Computed values

ordered Al0.5Ga1.5Si2O7 (space group P1) by r²SCAN → theoretical smallest direct gap 4.904 eV
Ruddlesden-Popper Sr2SnO4 (space group I4/mmm), -3% uniaxial strain along [110] by r²SCAN → energy relative to the unstrained cell 7.501 meV/atom, uniaxial stress, positive in tension -5.249 GPa
Ti2Cr (space group I4/mmm), -1.5% biaxial strain in the (001) plane by LDA (VWN) → theoretical band gap 0.00 eV
CdSc2O4 (space group Fd-3m), at 4 GPa by HSE → volume 12.8 Å³ per atom
ordered PbCdSe0.5Te1.5 (space group I4/mmm) by r2SCAN-L (remark: doubtful: it includes the strain energy of another functional's geometry) → energy of formation -0.45 eV per atom
Ge3SeTe2 (space group Pmmn), +2% biaxial strain in the (100) plane by LDA → theoretical smallest direct gap 0.582 eV
CrCo5 (space group Cmmm) by MEAM (force field) → volume 11.1 Å³ per atom
Co2Ir3Al4 (space group Pmmm), spins up-up-down by r²SCAN → density of states within about 0.4 eV of the Fermi level 0.521 states/eV per atom, spin polarisation near the Fermi level -13.12 %, largest spin moment on one atom 2.214 μB
Ru5CuAl6 (space group Cmmm) by vdW-DF3-opt1 → volume 13.2 Å³ per atom
Pd3In (space group Pm-3m), +3.6% biaxial strain in the (110) plane by LDA → volume 15.8 Å³ per atom
BiNbO4 (space group P-1), +0.5% biaxial strain in the (010) plane by r²SCAN → lattice constant a 5.576 Å, lattice constant b 7.635 Å, lattice constant c 7.981 Å, density 7.336 g/cm³, mean distance to the nearest neighbour 1.978 Å, shortest distance from O to its first shell of neighbours 1.839 Å [experiment: BiNbO4 (P-1): a = 5.538, b = 7.618, c = 7.932 Å (single crystal, single-crystal X-ray diffraction, on the paper's own axes); unstrained BiNbO4 (phase not stated): density 7.297 g/cm³ (from XRD lattice parameters)]
CaC2-type YC2, +1% uniaxial strain along [110] by PET-OMat-S (machine-learned potential) → volume 14.1 Å³ per atom [experiment: unstrained YC2 (I4/mmm): volume 13.95 Å³/atom (diffraction)]
TiNiCo2 (space group P4/mmm) by mBEEF (remark: doubtful) → volume 11.6 Å³ per atom
MgZnO2 (space group C2/m) by GGA-PBEsol (remark: without LO-TO splitting) → top optical phonon 560 cm⁻¹
TaMo6Cr (space group C2/m), C2/m order by r²SCAN → energy of formation 0.01 eV per atom
Zn5NiSe8 (space group F-43m) by r²SCAN → volume 20.8 Å³ per atom